According to PET-OMat-S+D3(BJ) (machine-learned potential), Cs2Cd3N2Se (P6/mmm) has an average volume per atom of 36.1 Å3/atom.
According to RPBE, ordered PbZr0.5Hf0.5O3 (P4mm) has an average volume per atom of 15.2 Å3/atom.
At the DFT-PBE level, Sn3MoS8 (R-3m) shows an average volume per atom of 24.0 Å3/atom.
According to DFT-PBEsol, purple plague (Al2Au) (+0.75% uniaxial strain along [001]) has an average volume per atom of 18.0 Å3/atom. Experimentally, unstrained Al2Au (Fm-3m) has a volume of 18.00 Å³/atom (diffraction).
According to DFT-r2SCAN, hexagonal close-packed Ir (+2% biaxial strain in the (0001) plane) has an average volume per atom of 14.7 Å3/atom. Measurements on unstrained Ir (Fm-3m) find a volume of 14.15 Å³/atom (diffraction).
At the DFT-r2SCAN level, Pd2Lu2Si (P4/mbm) shows an average volume per atom of 19.4 Å3/atom.
According to rigid-ion Morse (force field), ordered Sn0.25Ge0.25Si0.5O2 (Imm2) (+1.2% biaxial strain in the (100) plane) has an average volume per atom of 9.7 Å3/atom.
According to WC, ordered Mg0.5Cd0.25Zn0.25O (R3m) (at 4.5 GPa) has an average volume per atom of 10.2 Å3/atom.
According to DFT-r2SCAN, body-centered cubic Al has an average volume per atom of 16.1 Å3/atom. Experimentally, Al (Fm-3m) has a volume of 16.41 Å³/atom (diffraction).
According to DFT-PBE, CuPt5Mn6 (Pmmm) has an average volume per atom of 14.8 Å3/atom.
According to DFT-PBEsol, ordered Mg0.5Zn0.5Te (R3m) has an average volume per atom of 30.5 Å3/atom.
According to DFT-PBEsol, Al4PAs2Sb (R3m) (+1% uniaxial strain along [0001]) has an average volume per atom of 23.9 Å3/atom.
At the DFT-PBEsol level, Ag2CrTa2 (Fmmm) (at 7.5 GPa) shows an average volume per atom of 15.9 Å3/atom.
At the MACE-MPA-0 (machine-learned potential) level, MnPd (P4/mmm) (remark: not the ground state; doubtful: it relaxed to a cell whose proportions differ from the given one's by over 8%) shows an average volume per atom of 15.2 Å3/atom. Experiment gives it a volume of 14.84 Å³/atom (diffraction).
According to rSCAN, TiGeSi2O8 (P3m1) has an average volume per atom of 19.4 Å3/atom.
At the DFT-PBEsol level, Al2Ni4MoNb (P4/mmm) shows an average volume per atom of 12.7 Å3/atom.